## demicheleite-(Cl) (bismuth sulfochloride), on the r2SCAN+rVV10 structure
CAM-B3LYP results
calculated Eg: 5.1 eV
experimental value: band gap 1.89 eV (SbSI type)

## LaVI5O16 in P21/c
HSE06, corrected for spin-orbit coupling results
calculated Eg: 3.7 eV

## orthorhombic Ag2GeS3 in Cmc21, No. 36, on the r2SCAN structure
PBE0 results
calculated Eg: 2.3 eV
experimental value: band gap 1.98 eV (optical absorption edge)

## cervantite (antimony tetroxide)
HSEsol results
calculated Eg: 3.4 eV
experimental value: band gap 3.26 eV (powder, UV-vis absorption at room temperature)

## orthorhombic neodymium orthoferrite
revPBE results
remark: 4f levels left out
calculated Eg: 0.8 eV
experimental value: optical gap 2.06 eV (orthorhombic)

## orthorhombic Cs4Ge(P2Se6)2 in Pca21, No. 29
HSE06 results
remark: it relaxed far from the starting structure
calculated Eg: 2.5 eV
experimental value: Cs4Ge(P2Se6)2 (orthorhombic): band gap 2.0 eV

## orthorhombic strontium metatantalate (SrTa2O6) in Pnma, No. 62
revPBE+D3 results
calculated Eg: 3.4 eV
experimental value: band gap 4.4 eV (orthorhombic)

## trigonal SrBi2O6 in P-31m, No. 162
HSE06 results
calculated Eg: 2.9 eV
experimental value: band gap 1.93 eV (PbSb2O6 type)

## spinel cadmium chromium sulfide
PBE0 results
calculated Eg: 2.7 eV
experimental value: optical gap 1.6 eV (spinel, 298 K)

## TlBiTe2 in R-3m, on the r2SCAN+rVV10 structure
PBE0 results
calculated Eg: 1.2 eV

## cubic Ag7AsS6 in P213, No. 198, on the r2SCAN structure
LC-ωPBE results
calculated Eg: 6.3 eV

## α-tellurium dioxide, on the r2SCAN structure
an optimally tuned hybrid with spin-orbit coupling results
calculated Eg: 4.5 eV
experimental value: optical gap 3.75 eV (α)

## cubic silver antimonate (AgSbO3) in Fd-3m, No. 227, on the r2SCAN structure
PBE0 results
calculated Eg: 2.8 eV
experimental value: band gap 2.3 eV (powder, spectroscopic ellipsometry)

## orthorhombic CaMn2O4 in Pbcm, No. 57
optB88-vdW results
calculated Eg: 1.5 eV

## orthorhombic silver iodate (AgIO3) in Pca21, No. 29, on the r2SCAN+rVV10 structure
CAM-B3LYP results
calculated Eg: 6.9 eV
experimental value: band gap 3.4 eV (approximate value)

## tetragonal perovskite barium titanate, on the r2SCAN structure
B3LYP results
calculated Eg: 3.6 eV
experimental value: band gap 3.3 eV (n-type)

## monoclinic Pb2NbO2(SeO3)2Cl in P21, No. 4, on the r2SCAN structure
HSE06 with spin-orbit coupling results
calculated Eg: 3.6 eV
experimental value: Pb2NbO2(SeO3)2Cl (monoclinic): band gap 3.67 eV

## tetragonal K2Ce(PO4)2 in I41/amd, No. 141, on the r2SCAN structure
LC-ωPBE results
calculated Eg: 8.4 eV
experimental value: K2Ce(PO4)2 (P21/c): band gap 2.46 eV (optical absorption)

## zinc oxide (ZnO)
vdW-DF3-opt2 results
calculated Eg: 0.8 eV
experimental value: band gap 3.44 eV (0 K)

## tetragonal lanthanum oxychloride, on the r2SCAN structure
B3LYP results
calculated Eg: 6.1 eV

## orthorhombic osmium sesquisilicide (Os2Si3) in Pbcn, No. 60
r2SCAN+D4 results
calculated Eg: 0.9 eV
experimental value: band gap 2.3 eV (orthorhombic)

## kesterite copper zinc germanium sulfide in I-4, No. 82
r²SCAN results
calculated Eg: 0.9 eV
experimental value: band gap 2.25 eV (single crystal, spectroscopic ellipsometry at room temperature)

## SnP2S6 in R3, on the r2SCAN+rVV10 structure
HSE06 with spin-orbit coupling results
calculated Eg: 2.2 eV
experimental value: band gap 2.3 eV (layered rhombohedral R3, single crystal, UV-Vis-NIR transmission)

## cubic carbon (C) in Fd-3m, No. 227, on the r2SCAN structure
G0W0@r2SCAN results
calculated Eg: 5.8 eV
experimental value: band gap 5.47 eV (diamond II)

## rhombohedral chromia (Cr2O3) in R-3c, No. 167
LDA results
calculated Eg: 0.9 eV
experimental value: band gap 3.3 eV (crystalline)

## Sn2P2Se6 in P21/c, on the r2SCAN+rVV10 structure
HSE06 results
calculated Eg: 1.7 eV
experimental value: band gap 1.73 eV (single crystal)

## spinel MnFe2O4 in Fd-3m
HSE06 results
calculated Eg: 1.6 eV
experimental value: MnFe2O4 (Fd-3m): band gap 1.5 eV (nanostructure, 6 nm, diffuse reflectance)

## LiMnPO4 in Pnma
BLYP results
calculated Eg: 2.4 eV

## tetragonal KAg2SbS4 in I-42m, No. 121, on the r2SCAN+rVV10 structure
mTASK results
calculated Eg: 1.3 eV

## hexagonal Hg3AsS4Cl in P63mc, No. 186
optB86b-vdW results
calculated Eg: 1.3 eV
experimental value: band gap 2.41 eV (optical absorption)

## rutile-type manganese(II) fluoride
rev-vdW-DF2 results
calculated Eg: 2.2 eV
experimental value: band gap 9.0 eV (rutile)

## Sb5O7I in P21/c, on the r2SCAN+rVV10 structure
G0W0@r2SCAN results
calculated Eg: 4.2 eV
experimental value: optical gap 3.3 eV (2MC, single crystal, 298 K, optical absorption edge)